Within GGA-PBEsol, Nb₃Sb (Pm3̄n, #223) (at 4 GPa) is found to have a bulk modulus of 206 GPa.
Within r²SCAN, AgAu3C4N4S4 (Pm) is found to have an energy of formation of 0.34 eV per atom.
BaMgAu (P-6m2) was studied in PET-OMAD-S (machine-learned potential), where its lowest optical phonon at the zone centre (negative if imaginary) equals 51.06 cm⁻¹.
Within optB88-vdW, ordered Cu₂ZnSiSe₃.₅S₀.₅ (Pm, #6) (remark: doubtful: it includes the strain energy of another functional's geometry) is found to have an energy of formation of -0.42 eV per atom.
Within PET-OMat-S (machine-learned potential), Ta4W5 (P-3m1) is found to have a volume of 17.0 Å³ per atom.
ZnGa₂GeN₄ (I4̄, #82) was studied in HSE, where its calculated smallest direct gap equals 2.869 eV. Experiment gives ZnGa2GeN4 (alloy, P63mc) a band gap of 3.02 eV.
NbFr₂OF₅ (I4mm, #107) was studied in MS1 (remark: doubtful: it includes the strain energy of another functional's geometry), where its energy of formation equals -3.01 eV per atom.
SnNb₃ (Pm3̄n, #223) (on the lattice of Mo3Sn) was studied in GGA-PBEsol (remark: doubtful), where its electron-phonon coupling constant λ equals 2.018 and its electrons' mean free path at 300 K equals 0.834 nm. In experiments on unstrained SnNb3 (A15, Pm-3n), the electron–phonon coupling constant is 1.8.
BiNb₂Li₃O₉ (P3̄m1, #164) was studied in GGA-PBEsol, where its lowest optical phonon at the zone centre (negative if imaginary) equals -200.2 cm⁻¹, its mean electronic relative permittivity equals 5.519 and its long-wavelength refractive index (mean over directions) equals 2.349.
AlB₄N₅ (I4̄m2, #119) (-1.5% biaxial strain in the (001) plane) was studied in r²SCAN, where its energy relative to the unstrained cell equals 7.263 meV/atom and its mean in-plane stress, positive in tension equals -11.88 GPa.
Within optB88-vdW, Pt₂Nb (Immm, #71) is found to have a density of states within about 0.2 eV of the Fermi level of 0.574 states/eV per atom and a mean Fermi velocity of 5.989 10⁵ m/s.
Within PET-OMat-S (machine-learned potential), Na₆K₃As₂P (Immm, #71) (-1.5% biaxial strain in the (010) plane) (remark: without LO-TO splitting) is found to have a top optical phonon of 200 cm⁻¹.